Calculated properties

With SCAN, we obtain for Ca2CuGa (Fm-3m) a DOS within ~0.2 eV of E_F of 0.602 states/eV per atom and an average Fermi velocity of 6.590 10⁵ m/s.
With DFT-r2SCAN, we obtain for Cs2Li4Br3Cl3 (I222, orthorhombic) an average volume per atom of 27.7 Å³/atom.
With DFT-HSE06, we obtain for Ruddlesden–Popper Sr3Ti2O7 (I4/mmm) (-1.6% biaxial strain in the (001) plane) a theoretical smallest direct gap of 3.773 eV.
With PET-OMat-S (machine-learned potential), we obtain for HfZrRuN3 (P3m1) a frequency of the lowest Γ-point optical mode (negative values denote imaginary frequencies) of 104.2 cm-1.
With DFT-PBEsol, we obtain for Ga2Te5 (I4/m, tetragonal) (+2.4% uniaxial strain along [001]) a frequency of the lowest Γ-point optical mode (negative values denote imaginary frequencies) of 58.02 cm-1.
With DFT-PBEsol, we obtain for Fe5Li (P4/mmm, tetragonal) (remark: doubtful) a DOS within ~0.2 eV of E_F of 0.999 states/eV per atom, a spin polarization near E_F of -15.69 %, a Hill-averaged shear modulus G_H of 36.86 GPa, a Young's modulus (Voigt–Reuss–Hill average) of 100.6 GPa, an elastic modulus C11 of 342.4 GPa and an elastic modulus C12 of 3.82 GPa.
With DFT-PBEsol, we obtain for MgZrIrIn (F-43m) (+1.5% biaxial strain in the (001) plane) a total energy per atom referenced to zero strain of 2.454 meV/atom and a ⟨σ_∥⟩ (tension positive) of 1.634 GPa.
Calculations on La6As2PSb3 (C2/m, monoclinic) with PBEsol+SOC yield a DOS within ~0.4 eV of E_F of 0.224 states/eV per atom.
With PBEsol+SOC, we obtain for ZnMoN2 (P63mc, hexagonal) a DOS within ~0.2 eV of E_F of 0.036 states/eV per atom.
With DFT-PBEsol, we obtain for Mn5Al2 (C2/m) (at 6 GPa) a DOS within ~0.2 eV of E_F of 0.917 states/eV per atom.
Calculations on BeZnGe2P2As2 (P1, triclinic) with TPSS (remark: doubtful: it includes the strain energy of another functional's geometry) yield a formation enthalpy of -0.19 eV atom⁻¹.
As measured, unstrained W (Pm-3n) has a volume of 16.42 Å³/atom (diffraction). Calculations on A15 W (+0.5% uniaxial strain along [110]) with EAM (force field) yield an average volume per atom of 15.3 Å³/atom.
Calculations on InNiCu2Sn8 (I4/mmm) with MACE-MPA-0 (machine-learned potential) yield a frequency of the lowest Γ-point optical mode (negative values denote imaginary frequencies) of 39.16 cm-1.
Calculations on VWB4 (Immm) with DFT-r2SCAN yield a DOS within ~0.2 eV of E_F of 0.432 states/eV per atom, a Hill-averaged shear modulus G_H of 199.9 GPa, a Young's modulus (Voigt–Reuss–Hill average) of 496.3 GPa, a ν_H of 0.241, a longitudinal wave speed c_L in a polycrystal of 7.942 km/s and an aggregate shear-wave velocity V_S of 4.637 km/s.
With mBEEF, we obtain for MnP-type PtSi (+2% uniaxial strain along [001], other dimensions held) a DOS within ~0.2 eV of E_F of 0.232 states/eV per atom, a total energy per atom referenced to zero strain of 5.728 meV/atom and a σ_uniaxial (tensile > 0) of 6.034 GPa.
Calculations on Cd3Zn2S4Te (Imm2, orthorhombic) with DFT-PBEsol yield an average volume per atom of 23.8 Å³/atom.
Calculations on Rb2Na2SeTe (P4mm, tetragonal) with DFT-PBEsol yield a frequency of the lowest Γ-point optical mode (negative values denote imaginary frequencies) of 52.76 cm-1, an average high-frequency dielectric constant of 4.191, an orientationally averaged refractive index in the long-wavelength limit of 2.047 and a birefringence Δn (n_e − n_o) of -0.018.
With DFT-PBEsol, we obtain for Ba2AlTaO6 (P4/mmm, tetragonal) a Hill-averaged shear modulus G_H of 114.8 GPa, a Young's modulus (Voigt–Reuss–Hill average) of 281.9 GPa, a ν_H of 0.228, a longitudinal wave speed c_L in a polycrystal of 6.564 km/s and an aggregate shear-wave velocity V_S of 3.897 km/s.
With DFT (LDA), we obtain for CsRbAuBi (Ama2, orthorhombic) an average volume per atom of 38.2 Å³/atom.
Calculations on Cs2H4AsP (Imm2, orthorhombic) with r2SCAN+D3(BJ) yield an ε_s of 8.5.
Calculations on Mg3Zr4Al (P4/mmm, tetragonal) with DFT-PBEsol yield a DOS within ~0.2 eV of E_F of 0.786 states/eV per atom, an elastic modulus C11 of 80.58 GPa, an elastic modulus C12 of 84.11 GPa, an elastic modulus C13 of 80.04 GPa, an elastic modulus C33 of 89.33 GPa and an elastic modulus C44 of 64.80 GPa.
Calculations on B11 TiCu (-3% biaxial strain in the (110) plane) with DFT-r2SCAN yield a frequency of the lowest Γ-point optical mode (negative values denote imaginary frequencies) of 168.7 cm-1.
With DFT-HSE06, we obtain for Na3ZnF6 (R3, rhombohedral) (on the lattice of Na3HgF6) (remark: doubtful: the average over energy may be far from the value at the Fermi level itself, and can even change the other way) a DOS within ~0.2 eV of E_F of 0.968 states/eV per atom.
With DFT-HSE06, we obtain for BaZnGa (P-6m2, hexagonal) a theoretical E_g of 0.00 eV.